Computed values

r²SCAN gives AlZn$_{2}$Ti$_{3}$ (P4/mmm) a volume of 15.4 Å³/atom.

r²SCAN+D3(BJ)-ATM predicts that Cu$_{5}$Ge (R32) ((0001) in-plane biaxial strain of +0.8%) has a density of states within about 0.2 eV of the Fermi level of 0.282 states/eV per atom, an energy relative to the unstrained cell of 1.382 meV/atom and a mean in-plane stress, positive in tension of 2.216 GPa.

PBEsol gives Ge$_{3}$Si$_{2}$C (P3m1) ((10-10) in-plane biaxial strain of -1%) (remark: without LO-TO splitting) a highest zone-center phonon of 752 cm-1.

AM05 predicts that Li$_{2}$RbAs (Fm-3m) has a lowest optical phonon at the zone centre (negative if imaginary) of 93.77 cm⁻¹, a mean electronic relative permittivity of 8.070, a long-wavelength refractive index (mean over directions) of 2.841 and a birefringence (extraordinary less ordinary index) of 0.000.

PBEsol predicts that AlGa$_{3}$InN$_{5}$ (R3m) ((0001) in-plane biaxial strain of -1.6%) has an energy relative to the unstrained cell of 7.621 meV/atom and a mean in-plane stress, positive in tension of -6.530 GPa.

r²SCAN+rVV10 gives TiV3C4 (Pmm2) a density of states within about 0.2 eV of the Fermi level of 0.532 states/eV per atom.

PBEsol gives Ni5Sn (Cmmm) a formation energy of -0.11 eV/atom.

r²SCAN predicts that NiMoSi (Imma) has a resistivity at 300 K of 44.5 μΩ cm.

PBEsol gives La2SnSe4 (C2/m) (on the lattice of Y2SnSe4) a theoretical band gap of 0.47 eV.

N12 predicts that MgGeN2 (R-3m) (+3% biaxial strain in the (10-10) plane) has an energy relative to the unstrained cell of 21.08 meV/atom and a mean in-plane stress, positive in tension of 11.76 GPa.

r²SCAN gives Cu$_{4}$Pd$_{3}$Ir (P4/mmm) a density of 12.06 g/cm³, a mean distance to the nearest neighbour of 2.617 Å, a lattice constant a of 2.719 Å, a lattice constant c of 14.27 Å and a mean distance from the Cu site to its first shell of neighbours of 2.725 Å.

HSE06 predicts that InCdTlI$_{3}$Br$_{3}$ (P1) has a highest zone-centre vibration of the computed cell of 161.8 cm⁻¹ and an energy of mixing from TlCdInBr6 and TlCdInI6 in the P312 structure of 1.869 meV/atom.

vdW-DF3-opt1 predicts that ordered Mg$_{0.75}$Hg$_{0.25}$O (P-43m) has a hole mass (harmonic mean over directions) of 1.221 m_e, a shear modulus (Hill average) of 33.26 GPa, a Young's modulus (Hill average) of 90.85 GPa, an elastic constant C11 of 135.3 GPa and an elastic constant C12 of 101.5 GPa.

PBEsol+DMFT gives ZrNiF$_{6}$ (R-3m) (lattice parameters set to PdZrF$_{6}$ values) a largest lasting moment of a d shell in the paramagnet of 1.943 μB and a largest instantaneous moment of a d shell of 1.958 μB.

HSE06 predicts that A15 IrV$_{3}$ ((111) in-plane biaxial strain of +2.4%) (remark: without LO-TO splitting) has a highest zone-center phonon of 310 cm-1.

r²SCAN+rVV10 gives V6Sn2O (P-3m1) a density of states within about 0.2 eV of the Fermi level of 0.592 states/eV per atom.

r²SCAN predicts that Si$_{4}$C$_{3}$Ge (P-43m) (biaxially strained by +3% in the (001) plane, cell otherwise fixed) has an energy relative to the unstrained cell of 26.33 meV/atom and a mean in-plane stress, positive in tension of 10.47 GPa.

HSE06+D3(BJ) gives VTe2 (P-3m1) (+2.4% shear strain between [1-100] and [0001]) a density of states within about 0.2 eV of the Fermi level of 0.386 states/eV per atom, a spin polarisation near the Fermi level of 44.63 %, a largest spin moment on one atom of 1.829 μB, an energy relative to the unstrained cell of 1.085 meV/atom and a shear stress of 0.588 GPa.

r²SCAN predicts that AuNi (P4/nmm) (at a pressure of 2 GPa) (remark: without LO-TO splitting) has a highest zone-center phonon of 254 cm-1.

LDA gives Zr$_{3}$MgP (Pm-3m) (remark: without LO-TO splitting) a highest zone-center phonon of 520 cm-1.

r²SCAN+D3(BJ) gives As4S3O (P1) (-1.5% biaxial strain in the (001) plane) a lowest optical phonon at the zone centre (negative if imaginary) of 50.05 cm⁻¹.

r²SCAN-L gives ZnAg$_{2}$SiS$_{2}$TeSe (Cm) a hole mass (harmonic mean over directions) of 0.627 m_e and an energy of mixing from Ag2ZnSiS2Te2 and Ag2ZnSiS2Se2 in the Fmm2 structure of -2.748 meV/atom.

WC predicts that CaPb$_{2}$SbBr$_{2}$Cl (P4/mmm) has a theoretical band gap of 0.00 eV.

HSE06 predicts that In$_{2}$BaO$_{4}$ (I4$_{1}$/amd) has a theoretical band gap of 3.10 eV. Measurements on In2BaO4 (monoclinic, P21/c) find a band gap of 2.8 eV (powder, diffuse reflectance).

HSE06 predicts that ordered Ge$_{0.8}$Sn$_{0.2}$Te (Immm) (remark: doubtful: the gap is so narrow that the bands may be inverted) has a hole mass (harmonic mean over directions) of 0.029 m_e.

HSE06 gives ZnS (P3m1) a theoretical band gap of 3.32 eV. In experiments on ZnS (sphalerite, F-43m), the band gap is 3.54 eV (298 K).

HSE06+D3 gives α-KrF$_{2}$ (at a pressure of 8 GPa) a change in volume of -27.27 %.

MACE-MPA-0 (machine-learned potential) gives TaV2C (P63/mmc) a lowest optical phonon at the zone centre (negative if imaginary) of 21.49 cm⁻¹.

HSEsol predicts that NbP$_{2}$ (C2/m) ((001) in-plane biaxial strain of +1%) has a volume of 15.7 Å³/atom.

MACE-MPA-0 (machine-learned potential) predicts that TaAlBa$_{2}$O$_{6}$ (P4/mmm) (remark: without LO-TO splitting) has a highest zone-center phonon of 657 cm-1.

r²SCAN gives MoRuNi2 (I4/mmm) a density of states within about 0.2 eV of the Fermi level of 1.282 states/eV per atom, a mean Fermi velocity of 2.640 10⁵ m/s, a Drude plasma energy (mean over directions) of 5.170 eV, a Drude plasma energy (in the basal plane) of 5.223 eV, a Drude plasma energy (along c) of 5.062 eV and a resistivity times mean free path, ρλ (mean over directions) of 5.863 10⁻¹⁶ Ω m².

PBEsol+U gives FeYB$_{2}$O$_{6}$ (R-3) (remark: not the ground state) a largest spin moment on one atom of 4.345 μB.